DD-r2SCANH predicts that a sulfur-on-oxygen substitution (site 2 of 4) in Sc$_3$AlO$_6$ (Cmc2$_1$) (4.17% S doping) has a calculated maximum bandgap in the neighbourhood of the Fermi energy of 6.398 eV and a calculated HOMO-LUMO gap of 6.398 eV. HSE06 gives a nickel-on-palladium substitution (site 3 of 3) in vysotskite (palladium sulfide) (P4$_2$/m) (1 in every 16 substituted) a calculated maximum bandgap in the neighbourhood of the Fermi energy of 0.882 eV and a calculated HOMO-LUMO gap of 0.882 eV. Experiment gives undoped PdS (P42/m) an optical gap of 1.6 eV (at an unstated temperature). HSEsol predicts that an iron-on-manganese substitution in a sheet of manganese disulfide (25% Fe doping) (remark: doubtful: the moment doesn't fit the electron count, so bands are partly filled on this k-mesh) has a calculated maximum bandgap in the neighbourhood of the Fermi energy of 0.355 eV, a calculated HOMO-LUMO gap of 0.355 eV, a total spin magnetic moment of the cell of 10.52 μB and a maximum local spin moment of 3.396 μB. TPSS gives a neutral gallium-on-tellurium antisite in MgGaAlSe$_3$Te (P1) (35 atoms per supercell) a calculated maximum bandgap in the neighbourhood of the Fermi energy of 0.607 eV and a calculated HOMO-LUMO gap of 0.607 eV. r²SCAN predicts that a neutral niobium-on-tantalum antisite in Li$_2$TaNbO$_6$ (Pmm2) (40 atoms per supercell) has a calculated maximum bandgap in the neighbourhood of the Fermi energy of 2.413 eV and a calculated HOMO-LUMO gap of 2.413 eV. HSE06 predicts that MgGeNb$_2$O$_8$ (Cm) has a calculated maximum bandgap in the neighbourhood of the Fermi energy of 4.818 eV and a calculated HOMO-LUMO gap of 4.818 eV. GW (G0W0 from r2SCAN) predicts that a neutral gallium vacancy in Sr$_3$Ga$_2$As$_4$ (C2/c) (36 atoms per supercell) has a calculated maximum bandgap in the neighbourhood of the Fermi energy of 0.635 eV. M08-SO predicts that a carbon-on-nitrogen substitution in InBN$_2$ (I$\bar{4}$2d) (1 in every 16 substituted) (remark: doubtful) has a calculated maximum bandgap in the neighbourhood of the Fermi energy of 4.079 eV. HISS gives a nitrogen-on-sulfur substitution in K$_2$Li$_2$SSe (P4mm) (1 in every 4 substituted) a calculated maximum bandgap in the neighbourhood of the Fermi energy of 2.756 eV, a calculated HOMO-LUMO gap of 2.756 eV, a total spin magnetic moment of the cell of 1 μB and a maximum local spin moment of 0.715 μB. HSE06 predicts that a zinc-on-indium substitution (next to 4 P) in In$_4$AlP$_4$As (I$\bar{4}$m2) (12.5% Zn doping) has a calculated maximum bandgap in the neighbourhood of the Fermi energy of 1.486 eV and a calculated HOMO-LUMO gap of 0.000 eV. HSE06 predicts that NaSrLaBr$_6$ (P3) has a calculated maximum bandgap in the neighbourhood of the Fermi energy of 5.165 eV and a calculated HOMO-LUMO gap of 5.165 eV. HSE06 gives Ru substituting for Zn in ZnWO4 (P2/c) (1 in 4) a calculated maximum bandgap in the neighbourhood of the Fermi energy of 2.298 eV and a calculated HOMO-LUMO gap of 1.775 eV. HSE06 gives an indium-on-lead substitution (site 1 of 8) in Pb$_8$S$_3$Se$_3$Te$_2$ (Pm) (1 in every 16 substituted) a calculated maximum bandgap in the neighbourhood of the Fermi energy of 0.508 eV and a calculated HOMO-LUMO gap of 0.000 eV. HSE06 predicts that Mg$_2$Cd$_5$Se$_2$Te$_5$ (Cm) has a calculated maximum bandgap in the neighbourhood of the Fermi energy of 1.300 eV and a calculated HOMO-LUMO gap of 1.300 eV. DD-RSH-CAM predicts that W substituting for Zn (site 1 of 2) in 4H-ZnS (P63mc) (1 in 16) has a calculated maximum bandgap in the neighbourhood of the Fermi energy of 2.198 eV and a calculated HOMO-LUMO gap of 1.461 eV. When undoped ZnS (4H, P63mc) is measured, the band gap is 3.85 eV. HISS predicts that a neutral oxygen vacancy (site 4 of 10) in Mg$_2$HfTi$_3$O$_{10}$ (Cm) (48 atoms per supercell) has a calculated maximum bandgap in the neighbourhood of the Fermi energy of 3.577 eV and a calculated HOMO-LUMO gap of 1.757 eV.